DFT results

crystal, symmetry, case, functional, remark, result, experimental value
InGa₂AlP₄, Pm, on the lattice of InGa2AlAs4, DFT-PBE, -, mean electron mass 0.05 electron masses, -
SrMnSi, P4/nmm, -, DFT-PBEsol, -, density 4.078 g/cm³; mean distance to the nearest neighbour 2.616 Å; lattice constant a 3.931 Å; lattice constant c 8.991 Å; mean distance from the Sr site to its 8 nearest neighbours 3.277 Å, -
InAl₂P₃, P3m1, -1% uniaxial strain along [1-100], AM05, -, "energy relative to the unstrained cell 0.751 meV/atom; uniaxial stress, positive in tension -1.086 GPa", -
lithium digermanate, Ccc2, -, HSE06@PBE, -, theoretical smallest direct gap 5.404 eV, -
SnCdSe₂, P4/mmm, +1.2% uniaxial strain along [001], PET-OMAD-S (machine-learned potential), -, volume 24.3 Å³ per atom, -
Bi₂SSeTe, -, freestanding sheet, DFT-PBEsol, -, lattice constant a 4.158 Å; mean distance to the nearest neighbour 2.878 Å; height between the outermost atoms 7.122 Å, -
alpha-quartz germanium dioxide, -, -, PET-OMat-S (machine-learned potential), -, volume 14.4 Å³ per atom, "volume 13.54 Å³/atom (298 K, diffraction)"
brookite TiO2, Pbca, -, PET-OMAD-S+D3(BJ) (machine-learned potential), -, volume 10.5 Å³ per atom, volume 10.72 Å³/atom (diffraction)
VSnS₄, -, "freestanding sheet, -2% biaxial strain in its plane", DFT-r2SCAN, -, work function 6.09 eV, -
mercuric fluoride, Fm3̄m, -, DFT-PBE, -, shear modulus (Hill average) 9.05 GPa; Young's modulus (Hill average) 26.22 GPa; elastic constant C11 133.6 GPa; elastic constant C12 61.82 GPa; elastic constant C44 1.69 GPa, -
Mn3FeCu3O8, P-1, -, DFT-r2SCAN, -, largest spin moment on one atom 4.310 μB, -
GaBi3Al4O12, R3, -, DFT-r2SCAN, -, mean electron mass 0.63 electron masses, -
Cd4SnSiO8, F-43m, -, LAK, doubtful, hole mass (harmonic mean over directions) 1.426 m_e, -
Si2GeO6, C2, "+2.4% biaxial strain in the (001) plane, other dimensions held", DFT-r2SCAN, -, "energy relative to the unstrained cell 3.112 meV/atom; mean in-plane stress, positive in tension 2.010 GPa", -
SrHg₂Si₂, I4/mmm, -, PBE+D3(BJ), doubtful: it includes the strain energy of another functional's geometry, energy of formation -0.22 eV per atom, -
Sc₂GaN₃, P3̄m1, -1.2% biaxial strain in the (0001) plane, DFT-r2SCAN, -, "energy relative to the unstrained cell 5.162 meV/atom; mean in-plane stress, positive in tension -6.587 GPa", -
Hf3GeO8, P-43m, +2% biaxial strain in the (111) plane, DFT-PBE, -, mean electron mass 1.50 electron masses, -
Ba₂TiPbO₆, Fm3̄m, -, DFT-PBEsol, -, mean electron mass 0.37 electron masses, -
Al₃As₂Sb, I4̄m2, "+2% biaxial strain in the (001) plane, other dimensions held", DFT-PBE, -, mean distance to the nearest neighbour 2.566 Å; shortest distance from Sb to its first shell of neighbours 2.676 Å; longest distance from Sb to its first shell of neighbours 2.676 Å, -
Ta₃Nb₂VN₆, P6̄, +1% uniaxial strain along [0001], DFT-r2SCAN, -, density of states within about 0.4 eV of the Fermi level 0.157 states/eV per atom, -
Cd₃ZnSSe₃, Pm, -, AM05, doubtful: it includes the strain energy of another functional's geometry, energy of formation -0.59 eV per atom, -
CrWN2, P-3m1, -, DFT-PBEsol, doubtful, energy of formation -0.53 eV per atom, -
Al₄NAsSb₂, R3m, -, DFT-PBE, -, density of states within about 0.2 eV of the Fermi level 0.194 states/eV per atom, -
cubic ZrO2, Fm-3m, -, optB86b-vdW, -, theoretical smallest direct gap 3.855 eV, "ZrO2 (monoclinic, P21/c): smallest direct gap 5.3 eV (electron energy loss spectroscopy)"